When Na2SiMoN4 (space group I-4, tetragonal) is calculated with DD-RSH-CAM, the calculated minimum direct band gap is 4.460 eV.
When ordered SrHf0.5Zr0.5F6 (space group C222, orthorhombic) is calculated with DFT (r2SCAN), the calculated minimum direct band gap is 7.234 eV.
We ran rev-vdW-DF2 on ordered W0.75Mo0.25O3 (space group Pmm2, orthorhombic) (at a pressure of 4 GPa) and found that its calculated minimum direct band gap is 0.337 eV.
When Pt2HfS2Se4 (space group P3m1, trigonal) (-2.4% isotropic strain within the (0001) plane) is calculated with DFT (LDA), the calculated minimum direct band gap is 0.991 eV.
Measurements on GaTe0.5Se0.5 (alloy, monoclinic, C2/m) find a band gap of 1.8 eV (nanostructure, photoluminescence). When ordered GaTe0.5Se0.5 (space group P3m1, trigonal) is calculated with HSE06+D3, the calculated minimum direct band gap is 1.185 eV.
When C14H4S12 (space group P-1, triclinic) (+1% axial strain in the [010] direction) is calculated with M06-HF, the calculated minimum direct band gap is 7.112 eV.
When ordered Cd0.8Hg0.2S0.2Te0.8 (space group Cm, monoclinic) is calculated with SOGGA11, the calculated minimum direct band gap is 1.396 eV.
When RuMg2H6 (space group Fm-3m, cubic) (-1% axial strain in the [111] direction) is calculated with hybrid DFT (HSE06), the calculated minimum direct band gap is 4.569 eV, the strain energy is 0.393 meV atom⁻¹ and the axial stress under uniaxial loading (tensile positive) is -1.426 GPa.
We ran hybrid DFT (HSE06) on GaLiK2F6 (space group Fm-3m, cubic) and found that its calculated minimum direct band gap is 8.829 eV.
When C22H10Cl4N2 (space group P-1) is calculated with HSE06+D3(BJ), the calculated minimum direct band gap is 2.096 eV.
When CaO2 (calcium peroxide) (space group I41/amd, tetragonal) is calculated with HSE12 (remark: doubtful), the calculated minimum direct band gap is 1.414 eV.
We ran CAM-B3LYP on ordered ZnSe0.2Te0.8 (space group I-4m2, tetragonal) and found that its calculated minimum direct band gap is 4.414 eV, its modulus of rigidity (Hill average) is 28.40 GPa, its E_VRH is 72.14 GPa, its c11 is 96.18 GPa, its c12 is 21.32 GPa and its c13 is 39.67 GPa.